First-principles data

[r²SCAN+D4] Ag4Ta7SbF48 (space group P1): calculated band gap = 1.22 eV
[QSGW] rock-salt BaTe (space group Fm-3m): calculated band gap = 3.50 eV
[r2SCAN] IrAl7Ag8O16 (space group P-3m1, No. 164): calculated band gap = 0.95 eV
[r2SCAN] Al2MnCr3 (space group P4mm, No. 99): calculated band gap = 0.00 eV
[HSE06] VCu3O4 (space group I-42m, No. 121): calculated band gap = 1.82 eV [experiment: optical gap 1.17 eV (roughly, at an unstated temperature, by diffuse reflectance, on a powder)]
[HSE06+D3] coloradoite (HgTe): calculated band gap = 0.00 eV [experiment: band gap 0.0 eV (zincblende, 298 K, zero-gap, direct)]
[r²SCANh] Mo3GaSc17O36 (space group P1, No. 1): calculated band gap = 3.62 eV
[HSE06] InBiO4 (space group P2/c, No. 13): calculated band gap = 1.11 eV
[HSE06] Rb2GeSe3 (space group C2/m, No. 12): calculated band gap = 2.45 eV
[r2SCAN] Ru16MnCa7O48 (space group P-31m, No. 162): calculated band gap = 0.91 eV
[HSE06] LaB3O6 (space group C2/c): calculated band gap = 7.46 eV
[r²SCAN+rVV10] CaEu2Ga (space group P4/mmm): calculated band gap = 0.00 eV
[evGW0] Na4Ge2Si3O12 (space group R-3c): calculated band gap = 7.56 eV
[HSE06] MnZn23Cd8Te32 (space group P-42m, No. 111): calculated band gap = 2.04 eV
[r2SCAN] CoCaGeH (space group P4/nmm, No. 129): calculated band gap = 0.00 eV
[HSE06] Li5SbO5 (space group C2/m, No. 12): calculated band gap = 4.73 eV
[HSE06] NaMgF3 (space group Pnma): calculated band gap = 9.51 eV
[r2SCAN] Al16Pt7Hf6 (space group Fm-3m, No. 225): calculated band gap = 0.00 eV
[HSE06] V2CaO6 (space group C2/m, No. 12): calculated band gap = 4.51 eV
[r²SCAN+rVV10] VCu3S4 (space group I-42m, No. 121): calculated band gap = 0.10 eV [experiment: VCu3S4 (P-43m): band gap 1.3 eV (infrared absorption edge)]
[HSE06] In4K2O7 (space group P-31m, No. 162): calculated band gap = 2.97 eV
[HSE06] AlFeTeO6 (space group P-31c, No. 163): calculated band gap = 3.51 eV
[HSE06] C6ON4 (space group P21/c): calculated band gap = 5.80 eV
[HSE06] Bi2SeS2 (space group Pnma, No. 62): calculated band gap = 1.63 eV
[r2SCAN] NaSrBO3 (space group P21/c): calculated band gap = 4.60 eV
[r²SCANh] W7VZn16O32 (space group C2, No. 5): calculated band gap = 0.00 eV
[HSE06] CsScSe2O6 (space group Pnma, No. 62): calculated band gap = 5.83 eV [experiment: optical gap 5.2 eV (298 K, UV-vis diffuse reflectance)]
[HSE06] La2Te4O11 (space group C2/c): calculated band gap = 4.70 eV
[G0W0 with spin-orbit coupling] GaSb: calculated band gap = 0.57 eV [experiment: band gap 0.7 eV (ZnS type, 298 K)]
[HSE06] Cd2BiSbO6 (space group R3, No. 146): calculated band gap = 3.23 eV
[PBE0] AgAuF4 (space group I4/mcm): calculated band gap = 4.22 eV
[r²SCAN+U] Ti2VO4 (space group P-1): calculated band gap = 0.00 eV